Calculated properties

[BLYP] MgSiO3 in R32, P = 2 GPa: theoretical band gap E_g = 5.49 eV; vs measured: MgSiO3 (enstatite, Pbca) at ambient pressure: band gap = 8.8 eV (300 K, normal-incidence specular reflectance)
[DFT-r2SCAN] KNaAu2Te2 in P-3m1: V/N = 28.8 Å3/atom
[LAK] In6PBi4Sb in P3m1: theoretical band gap E_g = 0.00 eV
[DFT-PBEsol] CaTl2Cl4 in C2/m: theoretical band gap E_g = 3.41 eV
[DFT-PBEsol] delta-Pd2Al3 in P-3m1: lowest zone-centre optic mode frequency (negative when imaginary) = 147.2 cm-1
[DFT-PBEsol] Mn2GaBi3 in P-4m2: formation energy = 0.25 eV atom⁻¹
[MACE-MPA-0 (machine-learned potential)] InAl4N3As2 in R3m: G_Hill = 35.78 GPa, Young's modulus (Voigt–Reuss–Hill average) = 96.60 GPa, elastic modulus C11 = 145.8 GPa, elastic modulus C12 = 79.74 GPa, elastic modulus C13 = 77.96 GPa, elastic modulus C33 = 216.8 GPa
[MS1] ZrMo2O8 in P-3m1 (remark: doubtful: it includes the strain energy of another functional's geometry): formation energy = -2.45 eV atom⁻¹
[DFT-r2SCAN] ordered In0.5Ga0.5P0.5As0.5 in Pmc21 (remark: without LO-TO splitting): highest phonon wavenumber at q = 0 (without LO–TO splitting) = 357 cm-1
[DFT-PBEsol] La2ZnSi in Amm2, lattice parameters set to La2AlSi values: bulk resistivity at room temperature = 90.6 micro-ohm cm
[B3LYP] KCoO2 in P4/nmm, +2% biaxial strain parallel to (001) (remark: not the ground state): highest spin magnetic moment among all atomic sites = 2.863 Bohr magnetons, E(ε) − E(0) = 6.349 meV per atom, direction-averaged in-plane stress σ_ip (positive for tension) = 3.342 GPa
[DFT-r2SCAN] chalcopyrite ZnGeAs2 in I-42d, +1.2% biaxial strain in the (001) plane: V/N = 22.8 Å3/atom; vs measured: unstrained ZnGeAs2 (I-42d): volume = 22.40 Å³/atom (diffraction)
[HSE06+D3] C2BiO3 in C2/m, (100)-plane biaxial strain: -2.4%, cell clamped out of plane: lowest zone-centre optic mode frequency (negative when imaginary) = 43.26 cm-1
[BEEF-vdW] SrPtSeO6 in P312: θ_D^el = 388.4 K
[CHGNet 0.3.0 (machine-learned potential)] Sr2CoO3 in Immm, lattice parameters set to Ca2CoO3 values (remark: without LO-TO splitting): highest phonon wavenumber at q = 0 (without LO–TO splitting) = 551 cm-1
[DFT-PBEsol] Ba4BiCl5 in Immm: lowest zone-centre optic mode frequency (negative when imaginary) = 39.19 cm-1